DFT results

r²SCAN run on Sc₄O [No. 64], (041) surface (remark: on (041), with the saddle 0.47 eV below the gas) finished: dissociative adsorption barrier of gas-phase NH₃ (r2SCAN) = 0.00 eV
r²SCAN run on Y₂Hf₂N₃ [No. 166] finished: atomic volume = 15.1 A^3/atom
r²SCAN run on La₆CoIn₂ [No. 189] finished: heat of formation = -0.31 eV per atom
r²SCAN run on TaMo₆ [No. 139] finished: atomic volume = 15.9 A^3/atom
r2SCAN+rVV10 run on marcasite-type OsP2 [Pnnm] finished: atomic volume = 14.7 A^3/atom [observed: volume 14.64 Å³/atom (diffraction)]
r²SCAN run on MgHf₂O₅ [No. 63] finished: crystallographic density D_x = 7.23 g/cm^3, energy above the lowest-energy combination of other phases = 42 meV per atom, cohesion energy = 7.13 eV per atom
GGA-PBEsol run on rock-salt LuTe finished: heat of formation = -1.11 eV per atom
r²SCAN run on Ba15CdTi24O64 [Cm] finished: crystallographic density D_x = 4.83 g/cm^3, energy above the lowest-energy combination of other phases = 79 meV per atom, cohesion energy = 6.40 eV per atom
r²SCAN run on SrCr₂O₇ [No. 137] finished: heat of formation = -2.21 eV per atom
r²SCAN run on Rh₅Sn₃ [No. 55], (201) surface (remark: on (201), O next to Rh and Sn, H to Rh) finished: E_FS(H₂O dissociation, adjacent fragments, r²SCAN) = -0.22 eV
r²SCAN run on Sc4Pt3Zn [R-3m] finished: total magnetic moment per atom = 0.00 μB per atom
r2SCAN+rVV10, against HSE06's band edges run on BiInTe₃ [No. 11], Beᵢ finished: donor ionization energy = 0.22 eV, min(E_T − E_V, E_C − E_T) for the deepest defect level = 0.22 eV
vdW-DF-cx run on ordered Bi₂Te₁.₅Se₁.₅ [No. 160] finished: atomic volume = 31.1 A^3/atom
r²SCAN run on Ta₂V₃Si [No. 194] finished: atomic volume = 14.6 A^3/atom
r2SCAN+rVV10 run on alpha-BiNbO₄ finished: electron density-of-states effective mass = 2.13 m_e, hole density-of-states effective mass = 4.11 m_e, smallest vertical gap to the next band up among states near the conduction band edge = 0.00 eV, electron effective mass in the lightest direction = 0.94 m_e, largest principal value of the conduction-band effective mass tensor = 1.59 m_e, energy separation between the CBM and the opposite-spin conduction band edge = 0.00 eV
the study of doping limits (r2SCAN, against HSE06's band edges) run on CaSn4Te5 [I4/mmm] finished: n-type doping limit (E_CBM − E_F) = 0.49 eV, p-type Fermi level limit above E_v = -0.71 eV